Calculated properties

Ga₃YN₄ (#6) | RPBE | computed bandgap energy: 1.2 eV
InAlN2 (P3m1), -3% uniaxial strain along [0001] | DFT-LDA | computed bandgap energy: 0.9 eV [experimental value: Al0.5In0.5N (alloy, wurtzite, P63mc): optical gap 2.56 eV (film, sputtered on sapphire, degenerate n-type 10^20-10^21 cm-3, Burstein-Moss shifted)]
stishovite (SiO₂) (#136), uniaxial ε_[110] = +2.4%, ε⊥ = 0 | GGA-PBE | computed bandgap energy: 4.7 eV [experimental value: unstrained SiO2 (P42/mnm): optical gap 8.75 eV (single crystal, 290 K, optical absorption threshold)]
InSc₄B₂N₇ (#8) | BLYP | computed bandgap energy: 0.9 eV
Nb₂TiN₃ (#139) | rev-vdW-DF2 | computed bandgap energy: 0.0 eV
VScCa₂O₆ (#87), -2% biaxial strain parallel to (001) | GGA-PBE | computed bandgap energy: 1.6 eV
InGaPSb (#25) | GGA-PBE | computed bandgap energy: 0.0 eV
LiSbS₃ (#161) | r²SCAN | computed bandgap energy: 0.7 eV
Tl₃AsSe₂S (#8), uniaxial strain ε = +0.8% along [001] | PBE0@PBE | computed bandgap energy: 2.1 eV
Mo2SSe2Te (P3m1), +0.5% biaxial strain in the (0001) plane | GW (G0W0 from PBE) (remark: doubtful) | computed bandgap energy: 0.9 eV
B2 AlRu, uniaxial strain ε = +1% along [111] | GGA-PBEsol | computed bandgap energy: 0.0 eV [experimental value: unstrained AlRu (Pm-3m): band gap 0 eV (metallic, no gap)]
W3VSi8 (C2/m) | GGA-PBE | computed bandgap energy: 0.0 eV
Cs4Pb3GeBr12 (Im-3m) | GGA-PBEsol | computed bandgap energy: 1.1 eV
TiSi₂O₆ (#5), uniaxial strain ε = -1% along [010] | B3LYP | computed bandgap energy: 6.4 eV
SiC (#44), (001) plane strained biaxially by -4.5%, remaining dimensions unchanged | GGA-PBE | computed bandgap energy: 0.0 eV [experimental value: unstrained SiC (phase not stated): band gap 2.86 eV (298 K, one of two polymorphs)]
Ge₃Si₅ (#15) | GGA-PBE | computed bandgap energy: 0.6 eV